Simulation summary

BaGeF6 in R-3m by r²SCAN -> electronic permittivity 2.25, lowest optical vibration at Γ -24 cm⁻¹, highest vibration at Γ, with the longitudinal shift 648 cm⁻¹, static birefringence 0.060
LiTl2ScCl6 in R-3 by HSE -> calculated least direct gap 5.05 eV
NaAlTe2 in I-4m2 by r²SCAN+rVV10 -> net moment 0.00 μB per atom
TbTl in Cmcm by r²SCAN (remark: 4f moments left out) -> net moment 0.00 μB per atom
MgInSn4 in Pmmm by r²SCAN -> energy of formation 0.10 eV per atom
Y3Ag3Hg2 in P-62m by LDA -> energy of formation -0.40 eV per atom
LuNiIrB in P1 by r²SCAN, from the Fermi surface -> mean plasma frequency 2.17 eV
CsSnSe3 in P-1 by r²SCAN+rVV10 -> calculated band gap 1.33 eV
LaPd2SiP in I4mm by GGA-PBEsol -> logarithmic mean energy of the phonons that couple 15.4 meV, London penetration depth without defects 51 nm, coherence length without defects 4835 nm, product of λ and the phonons' mean square energy 153 meV²
HfTiNBr2 in P3m1 by r²SCAN -> energy of formation -1.52 eV per atom
YThC4 in P4/mmm by r²SCAN -> energy of formation -0.33 eV per atom
LiGeBr3 in R3c, gap: HSE06 by the Bethe-Salpeter equation (on r²SCAN's bands) -> binding energy of the lowest singlet exciton by the Bethe-Salpeter equation 0.645 eV, height of the first bright exciton above the lowest singlet 0.000 meV, total oscillator strength of the first bright exciton 2.59 per nm³, best-polarised oscillator strength of the first bright exciton 3.9 per nm³, height of the lowest singlet exciton above the lowest triplet 657.0 meV
inverse perovskite Ba3GeO in Pnma by r²SCAN+rVV10 -> volume 30.5 Å³ per atom
half-Heusler lithium zinc antimonide by r²SCAN -> energy of formation -0.45 eV per atom
hexagonal Al4SiC4 by r²SCAN -> volume 11.2 Å³ per atom [expt.: volume = 11.20 Å³/atom (298 K, diffraction)]
ThRu2Si2 in I4/mmm by r²SCAN -> share of sunlight that a flat surface absorbs 51 %, plasmonic quality −ε1/ε2 at 633 nm 0.00, reflectance at 633 nm 45 %, transmittance of daylight through a film 10 nm thick 28 %, contrast of the reflectance between polarisations at 633 nm 7 points, mean ε2 of the transitions between bands from 800 to 2500 nm 15.7